Computed values

According to r2SCAN, CrAg2 in I4/mmm has a density of states within about 0.4 eV of the Fermi level of 0.337 states/eV per atom and a largest spin moment on one atom of 3.862 μB. According to PET-MAD-S 1.6 (machine-learned potential), Ca3NbAu4 in P4/mmm has a shear modulus (Hill average) of 20.57 GPa, a Young's modulus (Hill average) of 56.12 GPa, an elastic constant C11 of 81.58 GPa, an elastic constant C12 of 67.76 GPa, an elastic constant C13 of 55.43 GPa and an elastic constant C33 of 98.51 GPa. At the GAM level, Co5Pd2 in Immm (no spin) shows a density of states within about 0.4 eV of the Fermi level of 2.345 states/eV per atom. According to LDA, Pd2In3 in P-3m1 (-2.4% biaxial strain in the (0001) plane) has a density of states within about 0.2 eV of the Fermi level of 0.280 states/eV per atom. According to PBEsol, B20 RuSi (+1.6% uniaxial strain along [110]) has an energy relative to the unstrained cell of 3.006 meV/atom and a uniaxial stress, positive in tension of 4.648 GPa. At the PBEsol level, Ir2Cu3Al3 in P3m1 shows a volume of 14.1 Å³ per atom. According to r2SCAN+rVV10, PdNiSn in P4/nmm has a volume of 15.7 Å³ per atom. At the PBEsol level, VTa3C3Si in R3m shows a volume of 11.8 Å³ per atom. According to r2SCAN, KAg2AsCl6 in R3 (on the lattice of KAg2SbCl6) (remark: doubtful: it relaxed to a cell whose proportions differ from the given one's by over 8%) has a hole mass (harmonic mean over directions) of 3.194 m_e. At the PBEsol level, TiV6Mn2 in C2/m shows a bulk modulus of 209 GPa. According to PBEsol, CsAgCdSe2 in I-4m2 has a lowest optical phonon at the zone centre (negative if imaginary) of 42.39 cm⁻¹, an onset of strong absorption (10 per μm) of 2.124 eV, a reflectance at 589 nm of 26.12 %, a refractive index at 589 nm of 3.016, an extinction coefficient at 589 nm of 0.448 and a refractive index at 193 nm of 1.610. According to PBEsol, ordered Hf0.5Ti2.5C2 in P3m1 (at 8 GPa) has a volume of 11.9 Å³ per atom. At the HSE06 level, YAl in Cmcm (remark: doubtful: it relaxed to a cell whose proportions differ from the given one's by over 8%) shows a formation energy of -0.50 eV per atom. According to r2SCAN+D3(BJ), C20H18 in C2 (at 3 GPa) has a lowest optical phonon at the zone centre (negative if imaginary) of 69.44 cm⁻¹. At the HSE06 level, Mn3Pt5 in P2/m (remark: doubtful: it includes the strain energy of another functional's geometry) shows a formation energy of -0.69 eV per atom. According to HSE06, NdMgPO in R-3m (+1.6% biaxial strain in the (11-20) plane) has a net magnetic moment of 0.75 μB per atom. According to PBEsol, MgHf2Ni9 in P4/mmm has a density of states within about 0.4 eV of the Fermi level of 0.868 states/eV per atom, a spin polarisation near the Fermi level of -16.60 % and a largest spin moment on one atom of 0.303 μB. According to PET-OMat-S (machine-learned potential), ordered CdS0.2Se0.8 in I4/m has an elastic constant C44 of 28.35 GPa, a Poisson's ratio (Hill average) of 0.286, a longitudinal speed of sound in a polycrystal of 3.941 km/s, a transverse speed of sound in a polycrystal of 2.156 km/s and an elastic Debye temperature of 251.0 K. At the PBEsol level, Fe6Ga2N in P4/mmm shows a lattice constant a of 3.703 Å, a lattice constant c of 7.051 Å, a density of 8.389 g/cm³ and a mean distance to the nearest neighbour of 2.150 Å. According to r2SCAN, ilmenite-type NiTiO3 (remark: not the ground state) has a net magnetic moment of 0.40 μB per atom. Experimentally, it has a saturation moment per atom of 0.446 μB (in a saturating field, 1.5 K, pulsed-field magnetisation). At the GFN1-xTB (tight binding) level, PtMoS4 in C2/m (remark: doubtful: it relaxed to a cell whose proportions differ from the given one's by over 8%) shows a density of states within about 0.2 eV of the Fermi level of 0.652 states/eV per atom. At the HSE06 level, NbSn2 in Fddd shows a formation energy of -0.18 eV per atom. At the r2SCAN level, ZrCo5Al2 in R-3m (remark: doubtful) shows a density of 7.179 g/cm³, a mean distance to the nearest neighbour of 2.443 Å, a lattice constant a of 4.157 Å, a lattice constant c of 20.39 Å and a mean distance from the Zr site to its 8 nearest neighbours of 2.604 Å. At the r2SCAN level, YPd5Se in P4/mmm (on the lattice of YPd5Te) shows a density of states within about 0.2 eV of the Fermi level of 0.524 states/eV per atom. At the PET-MAD-S 1.6 (machine-learned potential) level, GeTa2C2Sn in I-4m2 (remark: doubtful: it relaxed to a cell whose proportions differ from the given one's by over 8%) shows a lowest optical phonon at the zone centre (negative if imaginary) of 19.48 cm⁻¹. At the M05-2X level, AuGaS2 in P42/m shows a calculated smallest direct gap of 7.028 eV. At the r2SCAN level, TaMnIrNi in Pmmm (on the lattice of VMnIrNi) (remark: doubtful) shows an orbital moment of the most magnetic element of 0.017 μB. At the PET-OMat-S (machine-learned potential) level, CoPt4Cu3 in P3m1 shows a bulk modulus of 193 GPa. According to PET-MAD-S 1.6 (machine-learned potential), NbSi7C3Ge5 in R3m has a volume of 17.3 Å³ per atom. At the HSE06+D3 level, C14H12Br4 in P-1 (at 1.5 GPa) shows a calculated smallest direct gap of 3.483 eV and a hole mass (harmonic mean over directions) of 1.365 m_e. According to r2SCAN, Hg2CdTe3 in P-3m1 has a calculated band gap of 0.00 eV. At the r2SCAN level, Pt2CoPdNi4Si4 in Amm2 (-0.5% biaxial strain in the (001) plane) shows a longest distance from Pt to its first shell of neighbours of 2.971 Å and a strain normal to the (001) plane of 0.453 %.